2H-CuAlO2 (P63/mmc): calculated and measured properties

Lattice constant a: expt.: 2.863 Å (delafossite, 2H); 2.858 Å (diffraction) | calculated: r²SCAN 2.843 Å; GGA-PBEsol 2.851 Å; LDA 2.819 Å; GGA-PBE 2.882 Å; HSE06 2.855 Å
Lattice constant c: expt.: 11.314 Å; 11.293 Å (diffraction) | calculated: r²SCAN 11.31 Å; HSE06 11.29 Å; LDA 11.18 Å; GGA-PBE 11.41 Å; GGA-PBEsol 11.29 Å
Volume: expt.: 9.99 Å³/atom (diffraction) | calculated: MACE-MPA-0 (machine-learned potential) 10.32 Å³/atom; r²SCAN 9.9 Å³/atom; GGA-PBE 10.26 Å³/atom; SevenNet-l3i5 (machine-learned potential) 10.22 Å³/atom; GGA-PBEsol 9.927 Å³/atom; GAM 10.49 Å³/atom; HSE06 9.96 Å³/atom; the RPA on the volume (on r2SCAN's orbitals) 10.11 Å³/atom; r2SCAN+U 9.93 Å³/atom; PET-OMAD-S (machine-learned potential) 9.921 Å³/atom; LDA 9.612 Å³/atom; WC 9.986 Å³/atom; PBE+D2 10.1 Å³/atom; AM05 9.949 Å³/atom